First-principles data

[HSE06] ScNaS₂ in R3̄m: computed minimum direct energy gap = 2.294 eV
[r2SCAN+rVV10] Sr₃GeO₅ in P4̄3m: atomic volume = 16 Å³ per atom
[r2SCAN] stannic sulfide in I4/mcm: atomic volume = 23 Å³ per atom
[RPA@r2SCAN] Ti2InN in R-3m: heat of formation = -1.1 eV/atom
[DD-RSH-CAM] BeMgSe2 in I-42d: computed minimum direct energy gap = 4.281 eV
[LDA] FeCoNi₃ in Cm: density of states N(E) averaged over approximately E_F ± 0.4 eV = 1.228 states/eV per atom, spin polarization around the Fermi energy = -52.48 %, highest spin moment of any atom = 2.471 Bohr magnetons
[PBEsol] CsCuCdS2 in Cmme: computed band gap = 2.0 eV
[r2SCAN-L] LaAu2Zn2 in I4/mmm, +0.5% uniaxial strain along [001]: atomic volume = 21 Å³ per atom
[PBEsol] Al₈CuIr₃ in P422: mass per unit volume = 7.626 g/cm^3, mean NN distance = 2.556 Å, a = 5.926 Å, lattice parameter c = 5.309 Å, average distance d_avg from Cu to the 10 nearest atoms = 2.595 Å, average distance d_avg from Ir to the 10 nearest atoms = 2.579 Å
[rVV10] V₂Se in P4/nmm, fixed V₂Te cell: lowest optical phonon frequency at Γ (imaginary shown as negative) = 20.99 1/cm
[r2SCAN] KAlSbH in R3m, (0001) plane strained biaxially by -1%: lowest optical phonon frequency at Γ (imaginary shown as negative) = 87.69 1/cm, mean electronic dielectric constant ε_∞ = 6.042, long-wavelength index of refraction (isotropic average) = 2.458, n_e − n_o = -0.607
[PBEsol+D3] Hg₃ZnS₂Te₂ in Pmm2, biaxially strained by +2.4% in the (001) plane, cell otherwise fixed: computed band gap = 0.0 eV
[WC] IrIn₆ in P4/mmm (remark: doubtful): density of states N(E) averaged over approximately E_F ± 0.2 eV = 0.499 states/eV per atom
[PET-MAD-S 1.6 (machine-learned potential)] WCu₂In in P4/mmm: lowest optical phonon frequency at Γ (imaginary shown as negative) = 76.40 1/cm
[MACE-MPA-0 (machine-learned potential)] SrCuZn2In in Imm2: lowest optical phonon frequency at Γ (imaginary shown as negative) = 74.52 1/cm
[r2SCAN] zirconium sulfocarbide MAX phase, (101̄0) plane strained biaxially by -3%: atomic volume = 15 Å³ per atom; vs lab value: unstrained Zr2CS (P63/mmc): volume = 15.12 Å³/atom (diffraction)
[r2SCAN] dolomite-type SrMgC₂O₆, biaxially strained by +2% in the (0001) plane, cell otherwise fixed: total (electronic + ionic) dielectric constant = 9
[HSE06] SrMg2N2 in P-3m1, +1% biaxial strain in the (0001) plane: computed minimum direct energy gap = 2.792 eV
[mBEEF] In3AlAsSb3 in P3m1: heat of formation = -0.2 eV/atom
[AM05] K3SbSe3 in R3m: computed band gap = 1.9 eV
[PET-OMAD-S (machine-learned potential)] Hg₄SnSe₃Te₂ in R3m: heat of formation = -0.2 eV/atom
[MS-PBEl] TiW in Cmmm: atomic volume = 16 Å³ per atom
[r2SCAN] CaZr2Ir2 in I4/mmm, +1.5% biaxial strain in the (001) plane (remark: without LO-TO splitting): highest Γ-point phonon frequency = 232 1/cm
[r2SCAN] LaPd₄Au in Cmmm: atomic volume = 19 Å³ per atom